First-principles data

compound & space group & case & experiment & method & calculated band gap [eV] \\
\hline
Al$_2$InGa$_3$As$_2$N$_4$ & P1, triclinic & - & - & GGA-PBEsol & 1.22 \\
InAlAsSb & R3m, rhombohedral & - & - & DFT-LDA & 0.00 \\
(110)-oriented ZnO surface & F$\bar{4}$3m, cubic & slab thickness = 9.8 Å & bulk ZnO (zinc blende, F-43m): band gap 3.27 eV & HSE06@PBE & 2.70 \\
RbScO$_2$ & R$\bar{3}$m, rhombohedral & - & - & GGA-PBE & 3.25 \\
(11$\bar{2}$0)-oriented Nb$_2$BP surface & P6$_3$/mmc, hexagonal & slab thickness = 5.0 Å & - & GGA-PBE & 0.00 \\
MgCd2PAs & P3m1 & (11-20) surface, 4.2 Å film & - & HSE06@PBE & 1.51 \\
SnSiO4 & P21/c & (010) surface, 4.6 Å film & - & HSE & 3.72 \\
Si$_2$Ge$_2$H & - & 2D sheet, outermost H replaced by F & - & GGA-PBE & 0.34 \\
AlInN$_2$ & P4/mmm, tetragonal & - & Al0.5In0.5N (alloy, wurtzite, P63mc): optical gap 2.56 eV (film, sputtered on sapphire, degenerate n-type 10^20-10^21 cm-3, Burstein-Moss shifted) & HSE06@PBE & 2.16 \\
Si$_2$CGe & I$\bar{4}$2d, tetragonal & - & - & GGA-PBEsol & 0.38 \\
VO$_2$(R) & - & (100)-oriented surface, slab thickness = 11.5 Å & bulk VO2 (monoclinic): band gap 0.7 eV (semiconducting phase below 68 C) & rev-vdW-DF2 & 0.00 \\
(001)-oriented S surface & Cmmm, orthorhombic & slab thickness = 12.9 Å & bulk S (Fddd): band gap 2.65 eV (298 K) & r²SCAN & 0.00 \\
(110)-oriented ZnTe surface & F$\bar{4}$3m, cubic & slab thickness = 8.7 Å & bulk ZnTe (F-43m): band gap 2.26 eV (bulk) & GLLB-SC & 2.86 \\
ferroelectric LiTaO$_3$ & - & - & band gap 4.7 eV & RPBE & 3.88 \\
HfZrTi$_2$O$_8$ & P1, triclinic & - & - & GW (G0W0@PBE) & 4.56 \\
(11$\bar{2}$0)-oriented Li$_2$NbBiO$_6$ surface & R$\bar{3}$, rhombohedral & slab thickness = 5.2 Å & - & GGA-PBE & 1.23 \\
BN & P$\bar{6}$m2, hexagonal & 2D sheet, 4 layers thick & BN (P-6m2): optical gap 5.83 eV (film, 1 layer, UV-vis absorption) & GLLB-SC & 7.29 \\
diamond cubic Si & Fd$\bar{3}$m, cubic & - & band gap 1.1 eV (crystalline) & SCAN & 0.83 \\
SnO$_2$ & P4$_2$/nmc, tetragonal & - & SnO2 (P42/mnm): band gap 3.7 eV (n-type) & HSE & 2.19 \\
Al$_5$In$_3$P$_6$As$_2$ & C2, monoclinic & - & - & HSEsol & 2.17 \\
Ba$_2$TiSnO$_6$ & Fm$\bar{3}$m, cubic & - & - & PBE0 & 5.38 \\
CaCuAlSb$_2$ & P3m1, trigonal & - & - & GGA-PBE & 0.00 \\
(100)-oriented K$_2$Zn$_6$O$_7$ surface & P4$_2$/mnm, tetragonal & slab thickness = 10.8 Å & - & GGA-PBEsol & 1.12 \\
(010)-oriented Mg$_5$S$_3$Se$_2$ surface & Cm, monoclinic & slab thickness = 6.1 Å & - & HSE & 3.78 \\